When ScPtPd2 (P4/mmm) is calculated with HISS, the incompressibility is 173 GPa.
We ran vdW-DF2 on CuNbPdRu (Pmmm) and found that its density of states within about 0.2 eV of the Fermi energy is 0.376 states/eV per atom and its mean carrier speed at the Fermi energy is 3.853 10⁵ m/s.
We ran optB86b-vdW on Mg3MoP4 (Pmn21) and found that its average electron effective mass is 1.00 m₀.
We ran DFT-r2SCAN on CaCu2O4 (I41/a) and found that its min. optical phonon freq. at Γ (imag. as negative) is 172.6 cm-1, its lattice thermal conductivity at room temperature, averaged over x, y and z is 16.33 W/(m·K), its phonon thermal conductivity perpendicular to the c-axis at room temperature is 14.77 W/(m·K), its c-axis lattice thermal conductivity at room temperature is 19.45 W/(m·K) and its average κL at room temperature (isotopically pure) is 16.54 W/(m·K).
Measurements on KNbO3 (P4mm) find a volume of 12.98 Å³/atom (diffraction). When tetragonal perovskite potassium niobium oxide is calculated with MACE-MPA-0 (machine-learned potential), the cell volume per atom is 13.7 Å^3/atom.
We ran DFT-PBEsol on HfYZn4 (P4/mmm) (fixed YHfCu4 cell) and found that its calculated energy band gap is 0.00 eV.
When Ta5Al (Cmmm) is calculated with DFT-PBEsol, the Debye temperature (elastic) is 266.4 K.
We ran HISS on W3Rh (Fm-3m) and found that its density of states within about 0.2 eV of the Fermi energy is 1.107 states/eV per atom and its mean carrier speed at the Fermi energy is 3.331 10⁵ m/s.